Simulation summary

| crystal | symmetry | theory | remark | elastic Debye temperature [K] | experiment |
|---|---|---|---|---|---|
| BaMgTi2O6 (barium magnesium titanium oxide) | Pmm2 | DFT-PBE | - | 373.1 | - |
| TiF2 | Fm-3m | DFT-PBEsol | - | 561.5 | - |
| HfZrSi2S8 | I-4m2 | DFT-PBEsol | - | 405.7 | - |
| CdZnSe2 (cadmium zinc selenide) | Pmc2_1 | DFT-PBE | - | 214.7 | - |
| Ga2InB2N5 | I-4m2 | DFT-PBEsol | - | 722.3 | - |
| RhIrAl2 | P4/mmm | DFT-PBE | - | 418.7 | - |
| SrMgO2 (strontium magnesium oxide) | P4/mmm | DFT-PBEsol | - | 567.0 | - |
| NaCuHg | P-6m2 | RPBE | doubtful: it relaxed to a cell whose proportions differ from the given one's by over 8% | 181.0 | - |
| MgZn5STe5 | P3m1 | DFT-PBEsol | - | 217.5 | - |
| Si | Ia-3 | DFT (LDA) | doubtful | 636.9 | Debye temperature 517 K (polycrystal, calorimetric, low-temperature heat capacity) |
| Hf2N2Se | P-3m1 | DFT-PBEsol | - | 392.1 | - |
| Ga3InAs2Sb2 | Cmm2 | SevenNet-0 (machine-learned potential) | - | 197.0 | - |